[DFT-r2SCAN] cubic NbNi2Al (No. 225): a = 5.945 Å, calculated density = 7.502 g/cm3, ⟨dNN⟩ = 2.574 Å, minimum atomic pair distance r_min = 2.574 Å; vs lab value: a = 5.97 Å
[DFT-PBE] tetragonal lithium iron arsenide (No. 129): a = 3.782 Å, length of lattice vector c = 6.132 Å, calculated density = 5.214 g/cm3, ⟨dNN⟩ = 2.464 Å, minimum atomic pair distance r_min = 2.345 Å; vs lab value: a = 3.776, c = 6.357 Å (single crystal, 300 K, single-crystal X-ray diffraction)
[PBE+D3(BJ)] hexagonal MoVS4 (No. 187), Nb replacing Mo (Nb_Mo), 1 in 4: a = 3.169 Å, length of lattice vector c = 11.71 Å, ⟨d⟩ from the doped site to its 6 NNs = 2.431 Å, per-atom volume change ΔV/V0 = 0.781 %
[DFT-PBEsol] zirconium disulfide, Bi replacing S (Bi_S) in a sheet, 1 in 24: a = 3.627 Å, thickness d from the bottommost to the topmost atom = 3.557 Å, ⟨d⟩ from the doped site to its 3 NNs = 3.097 Å, relative change in area per atom = -0.297 %
[DFT-r2SCAN] GeSi2N4 (Pm), Sb substituting for Ge (site 1 of 2), 1 in 4: a = 7.718 Å, cell length b = 2.978 Å, length of lattice vector c = 8.040 Å, ⟨d⟩ from the doped site to its 4 NNs = 2.005 Å, per-atom volume change ΔV/V0 = 2.980 %
[DFT-PBE] monoclinic In2Ga4PSb5 (No. 6): a = 7.653 Å, cell length b = 4.406 Å, length of lattice vector c = 10.84 Å
[PBE+D3(BJ)] monoclinic Bi2ScSbSe2Te4 (No. 6): a = 7.327 Å, cell length b = 4.183 Å, length of lattice vector c = 10.18 Å, calculated density = 6.882 g/cm3, ⟨dNN⟩ = 2.894 Å, angle β between the conventional lattice vectors a and c = 104.2 °
[DFT-r2SCAN] tetragonal Hf4CN2 (No. 139): a = 4.533 Å, length of lattice vector c = 9.237 Å